crystal  symmetry  case  measured  method  remark  result
ScGaO3  P6_3/mmc  (11-20) plane strained biaxially by +2.4%  -  DFT (PBEsol)  -  theoretical VBM–CBM gap 2.6 eV
CsPbBr2I  P4/mmm  (100) plane strained biaxially by +0.8%  -  DFT (PBE)  -  theoretical VBM–CBM gap 1.4 eV
Sc2Ge2Te5  P-3m1  -  -  DFT (PBEsol)  -  average electron effective mass 0.50 m_e
ordered HfSnS3.5Te0.5  Cm  under an applied pressure of 2 GPa  -  DFT (PBEsol)  -  mean atomic volume 23 Å3/atom
Pb2TiSnO6  Pmm2  +0.5% biaxial strain in the (001) plane  -  DFT (PBE)  -  cell parameter a 4.054 Å; b-axis lattice constant 8.043 Å; lattice constant c 4.239 Å; crystal density 8.134 g/cm³; mean nearest-neighbour (NN) spacing 2.068 Å; minimum first-shell coordination distance d_min of Sn 2.031 Å
B12GeC2  Cm  -2.4% [001] uniaxial strain  -  HSE06@PBE  -  theoretical VBM–CBM gap 3.4 eV
CdHgTe2  Pmc21  -  -  AM05  -  ΔH_f -0.3 eV/atom
HgGa2S4  Ama2  +2.4% biaxial strain in the (001) plane, other dimensions held  -  PET-OMAD-S (machine-learned potential)  -  energy difference ΔE with respect to the unstrained lattice 6.038 meV per atom; mean in-plane stress (negative in compression) 1.735 GPa
Sc5YN6  P4/mmm  -  -  DFT (PBEsol)  -  crystal density 4.679 g/cm³; mean nearest-neighbour (NN) spacing 2.215 Å; cell parameter a 3.221 Å; lattice constant c 13.60 Å; average Y-site bond length (6 nearest neighbors) 2.314 Å
In2AsSb  P-4m2  -  -  PBEsol+D3(BJ)+SOC  doubtful  G_Hill 22.05 GPa; isotropic Young's modulus in the Voigt–Reuss–Hill (VRH) scheme 58.09 GPa; C11 87.65 GPa; C12 28.46 GPa; C13 43.20 GPa; C33 72.18 GPa
WMoS2Te2  P-6m2  -4.5% uniaxial strain along [1-100]  -  DFT (LDA)  -  energy difference ΔE with respect to the unstrained lattice 25.92 meV per atom; tension-positive uniaxial stress -8.560 GPa
Ag2GeS3  Cc  -  Ag2GeS3 (Cmc21): formation enthalpy = -198 kJ/mol, or -0.342 eV/atom (298 K, EMF)  DFT (LDA)  -  ΔH_f -0.3 eV/atom
monoclinic InSe  -  -  InSe (layered): smallest direct gap = 1.42 eV (optical)  HSE06@PBE  -  theoretical direct gap E_g,dir 1.661 eV
PdNi  Pm-3m  -  -  DFT (PBE)  -  magnetic moment per atom 0.5 μ_B/atom
ZrNbW2N4  Pmm2  (001) plane strained biaxially by -1%  -  DFT (PBEsol)  -  density of electronic states g(E) within roughly 0.2 eV on either side of the Fermi level 0.250 states/eV per atom; energy difference ΔE with respect to the unstrained lattice 4.581 meV per atom; mean in-plane stress (negative in compression) -6.923 GPa
MgAuZn2  Fm-3m  -  -  DFT (PBE)  -  density of electronic states g(E) within roughly 0.2 eV on either side of the Fermi level 0.190 states/eV per atom; mean Fermi speed 13.97 10⁵ m/s
ordered Zn0.875Hg0.125Se0.75Te0.25  Amm2  -  -  DFT (PBEsol)  -  crystal density 5.894 g/cm³; mean nearest-neighbour (NN) spacing 2.473 Å; cell parameter a 4.104 Å; b-axis lattice constant 16.40 Å; lattice constant c 11.62 Å; average Zn-site bond length (4 nearest neighbors) 2.497 Å
CsCl-type TiRu  -  -  -  DFT (r2SCAN)  without LO-TO splitting  highest Γ-point phonon frequency 230 cm^-1
ordered Sn0.5Si2Ge1.5C  Cm  -  -  WC  doubtful: it includes the strain energy of another functional's geometry  ΔH_f 0.3 eV/atom
ordered Ge0.5Si0.5O2  P2_1/c  +2.25% [001] uniaxial strain  -  DFT (r2SCAN)  -  cell parameter a 5.133 Å; b-axis lattice constant 4.266 Å; lattice constant c 5.220 Å; crystal density 5.279 g/cm³; mean nearest-neighbour (NN) spacing 1.787 Å; minimum first-shell coordination distance d_min of Ge 1.869 Å
InAsOF5  C2/m  -  -  HSE06@PBE  -  theoretical direct gap E_g,dir 2.464 eV
In4Ga3PAs6  R3m  -1% [0001] uniaxial strain  -  PET-OMat-S (machine-learned potential)  -  energy difference ΔE with respect to the unstrained lattice 0.814 meV per atom; tension-positive uniaxial stress -0.967 GPa
CaPd2Si2  I4/mmm  -  a = 4.22, c = 9.77 Å  DFT (PBEsol)  -  crystal density 6.015 g/cm³; mean nearest-neighbour (NN) spacing 2.563 Å; cell parameter a 4.160 Å; lattice constant c 9.863 Å; average Ca-site bond length (16 nearest neighbors) 3.200 Å
wurtzite GaP  -  under uniaxial strain of +1% in the [11-20] direction, other dimensions fixed  GaP (P63mc): band gap = 2.19 eV (nanostructure, film, 10 K, photoluminescence excitation)  DFT (PBEsol)  -  theoretical direct gap E_g,dir 1.193 eV
HfMoN2  P-3m1  (10-10) plane strained biaxially by -1%  -  DFT (PBE)  -  mean atomic volume 11 Å3/atom
ordered W0.25Mo0.75SSe  P3m1  -  -  PBE+D3(BJ)  -  theoretical direct gap E_g,dir 1.331 eV
ZrSn3S8  -  ultrathin sheet  -  WC  -  average electron effective mass 0.34 m_e
ordered YIn0.5Ga0.5O3  P-6m2  [11-20]–[0001] shear strain: +1.2%  -  DFT (LDA)  -  theoretical VBM–CBM gap 2.1 eV
VSeTe  -  sheet, on the lattice of MoSeTe  -  DFT (PBE)  -  maximum spin magnetic moment on a single atom 0.982 Bohr magnetons
Cu4In3Sn  Pmm2  -  -  DFT (r2SCAN)  -  density of electronic states g(E) within roughly 0.2 eV on either side of the Fermi level 0.308 states/eV per atom
MgGaSe2I  P2/m  -  -  DFT (r2SCAN)  -  average electron effective mass 0.17 m_e
PtPb3P2  P1  -  -  DFT (r2SCAN)  -  crystal density 9.499 g/cm³; mean nearest-neighbour (NN) spacing 2.538 Å; cell parameter a 5.715 Å; b-axis lattice constant 6.298 Å; lattice constant c 9.178 Å; average Pb-site bond length (4 nearest neighbors) 2.820 Å